Computed values

crystal; space group; system; functional; remark; result; measured
Ni2As2O7; C2/m; at 15 GPa; PBEsol; -; atomic volume 10.4 Å^3/atom; Ni2As2O7 (P1) at ambient pressure: volume 11.44 Å³/atom (295 K, diffraction)
Sn3S4Se2; C2/m, #12; -; B3LYP; -; calculated bandgap 1.94 eV; -
ordered Ba0.5Sr0.5Al2S2Se2; C222, #21; -; HSE12s; -; atomic volume 26.5 Å^3/atom; -
Mg2IrAl3; R-3m, #166; -; vdW-DF3-opt2; -; atomic volume 16.7 Å^3/atom; -
HgAlAsSe; R3m, #160; -; GW (G0W0@HSE06); -; calculated lowest direct bandgap 1.325 eV; -
Pb2HfGeN4; Cm; -; r2SCAN; -; lowest optical phonon frequency at Γ (imaginary shown as negative) 58.57 cm^-1; -
half-Heusler TiIrSb; -; at 2 GPa; vdW-DF-cx; -; atomic volume 18.9 Å^3/atom; -
RuRhPt2; P4/mmm; -; r2SCAN; -; Debye temperature from elastic constants 382.4 K; -
Ba2LaZrO6; C2/m, #12; -2.4% uniaxial strain along [010]; PBEsol; without LO-TO splitting; highest phonon wavenumber at q = 0 (without LO–TO splitting) 680 cm^-1; -
BaAs2; P21/m; on the lattice of CaAs2; AM05; -; calculated bandgap 0.00 eV; -
CuHg2ScSe4; I-4, #82; -; PBEsol; -; lowest optical phonon frequency at Γ (imaginary shown as negative) 27.54 cm^-1; -
zirconium disulfide (ZrS2); Fd-3m, #227; -; HSE06; -; calculated lowest direct bandgap 1.255 eV; -
Cu4SnGeS6; Cm; +3% biaxial strain in the (100) plane; N12; -; "E_strain 13.82 meV atom⁻¹; mean in-plane stress σ_∥ (positive = tensile) 4.046 GPa"; -
ZrTaSi2; Pmc2_1, #26; -; r2SCAN; -; "λ_e-ph 0.459; average distance an electron travels between collisions at 300 K 5.800 nm"; -
Ba2CaH6; P-3m1, #164; -; r2SCAN; -; "lowest optical phonon frequency at Γ (imaginary shown as negative) -342.0 cm^-1; ε_∞ (isotropic average) 4.222; static refractive index n(0) averaged over directions 2.055; n_e − n_o 0.071"; -
ZnHfO3; R3c, #161; -; SevenNet-l3i5 (machine-learned potential); -; lowest optical phonon frequency at Γ (imaginary shown as negative) 44.29 cm^-1; -